DFT results

Formula & Space group & Case & measured & Method & Remark & Result \\
\hline
tetragonal zircon BiVO$_{4}$ & I4$_{1}$/amd, #141 & - & volume 14.63 Å³/atom (diffraction) & DFT-r2SCAN & - & volume 14.3 Å3/atom \\
orthorhombic MnPt$_{5}$ & Cmmm, #65 & - & - & DFT-PBEsol & - & volume 14.7 Å3/atom \\
trigonal Ge$_{3}$SeTe$_{2}$ & P3m1, #156 & under biaxial strain of -1.2% in the (0001) plane & - & DFT-HSE06 & - & calculated lowest direct bandgap 0.995 eV; energy relative to the unstrained structure 2.337 meV per atom; average in-plane stress (σ$_{xx}$ + σ$_{yy}$)/2 (tensile > 0) -1.197 GPa \\
orthorhombic La$_{2}$SeO$_{5}$ & Aem2, #39 & at 4 GPa & - & DFT-HSE06 & - & calculated E$_{g}$ 4.60 eV \\
monoclinic NbPt$_{2}$Ni & C2/m, #12 & - & - & DFT (LDA) & - & net magnetization 0.00 μB per atom \\
1T-PtSe2 & P-3m1 & - & - & r2SCAN+D3(BJ) & without LO-TO splitting & ω$_{max}$(Γ) 228 cm⁻¹ \\
YSi2NbO8 & I-4m2 & - & - & DFT (LDA) & - & ΔH$_{f}$ -3.27 eV/atom \\
D019 Fe$_{3}$Sn & - & under +5.4% shear between [11$\bar{2}$0] and [0001] & Fe3Sn (P63/mmc): net moment 1.7 μB/atom (at 2 K, by SQUID magnetometry, on a single crystal) & DFT (LDA) & - & net magnetization 1.65 μB per atom \\
beta-SrCN$_{2}$ & - & - & SrCN2 (phase not stated): formation enthalpy -72.5 kcal/mol (298 K) & PET-OMat-S (machine-learned potential) & - & ΔH$_{f}$ -0.95 eV/atom \\
Cd2HgZnTe3S & Pmm2 & - & - & DFT-HSE06 & - & calculated E$_{g}$ 0.85 eV \\
orthorhombic HfZrCoNi & Amm2, #38 & under biaxial strain of -2% in the (001) plane & - & DFT-PBEsol & without LO-TO splitting & ω$_{max}$(Γ) 236 cm⁻¹ \\
Zn3CoN & P4/mmm & +2% uniaxial strain along [001] & - & DFT-r2SCAN & - & volume 12.5 Å3/atom \\